First-principles data

We ran HSE06 on PbZnS2 in R-3m (at 6 GPa) and found that its calculated band-gap energy is 0.52 eV.
We ran PBE on B20 CoSi and found that its calculated band-gap energy is 0.00 eV.
We ran RPBE on Au$_{3}$NbSe$_{3}$S in R3m and found that its calculated band-gap energy is 0.56 eV.
When 1T-HfS2 in P-3m1 is calculated with HSE06, the calculated band-gap energy is 1.64 eV. In the lab, HfS2 (P-3m1) shows a band gap of 1.96 eV.
When ordered Mg$_{3}$P$_{0.5}$As$_{1.5}$ in R$\bar{3}$m is calculated with HSE03, the calculated band-gap energy is 1.16 eV.
When SnReSe$_{4}$ in P$\bar{6}$m2 is calculated with r²SCAN, the calculated band-gap energy is 0.00 eV.
When 3R-MoS$_{2}$ (under biaxial strain of +0.5% in the (0001) plane) is calculated with PBE+D3(BJ), the calculated band-gap energy is 0.76 eV.
When IrSi in P6$_{3}$mc is calculated with r²SCAN, the calculated band-gap energy is 0.00 eV.
When CoNiIn$_{2}$ in P4/mmm is calculated with PBE, the calculated band-gap energy is 0.00 eV.
We ran HSE06 on an isolated sheet of SnI$_{2}$ and found that its calculated band-gap energy is 2.67 eV.
We ran HSE06@PBE on Na2H2OS in Pm and found that its calculated band-gap energy is 4.26 eV.
We ran HSE06@PBE on SnPbSTe in R3m (6 GPa) (remark: doubtful: the step to a band edge, which was taken from another method's bands, may not hold here) and found that its calculated band-gap energy is 0.00 eV.
We ran HSE06 on LaRu$_{2}$BiO$_{6}$ in R32 and found that its calculated band-gap energy is 0.00 eV.
When L11 CoPt (-3% axial strain in the [0001] direction) is calculated with PBE, the calculated band-gap energy is 0.00 eV. Experiment gives unstrained CoPt (phase not stated) a band gap of 0 eV (metallic, no gap).
When ordered SnS$_{0.5}$Se$_{0.5}$ in P2$_{1}$/c is calculated with HSE06@PBE (remark: doubtful), the calculated band-gap energy is 1.18 eV.
When SnSSe in C2/m (-0.75% axial strain in the [010] direction) is calculated with HSE06@PBE, the calculated band-gap energy is 1.38 eV. When SnSSe (alloy, P-3m1) is measured, the band gap is 1.59 eV (nanostructure, diffuse reflectance).
When an isolated sheet of ordered WS$_{1.5}$Se$_{0.5}$ is calculated with PW91, the calculated band-gap energy is 1.73 eV.
We ran PBE0 on YAlO$_{3}$ in R32 (same cell size and shape as ScAlO$_{3}$) and found that its calculated band-gap energy is 7.41 eV.
We ran PBE0 on LuPO$_{4}$ in P6$_{2}$22 and found that its calculated band-gap energy is 7.93 eV. In experiments on LuPO4 (I41/amd), the band gap is 8.27 eV (approximate value).
We ran HSE06@PBE on SnGe$_{4}$Si in C2 (strained +3.6% in shear between [100] and [010]) and found that its calculated band-gap energy is 0.63 eV.
We ran r²SCAN on WHfSi$_{2}$ in Pmc2$_{1}$ and found that its calculated band-gap energy is 0.00 eV.
When orthorhombic W$_{2}$C (+2.4% strain along [001], no Poisson relaxation) is calculated with PBEsol, the calculated band-gap energy is 0.00 eV. In the lab, unstrained W2C (orthorhombic, Pbcn) shows a band gap of 0 eV (metallic, no gap).
We ran rev-vdW-DF2 on TaSi$_{4}$C$_{4}$Sn in R3m and found that its calculated band-gap energy is 0.00 eV.
When KNaMgF$_{4}$ in I4mm is calculated with GW (G0W0@PBE), the calculated band-gap energy is 10.17 eV.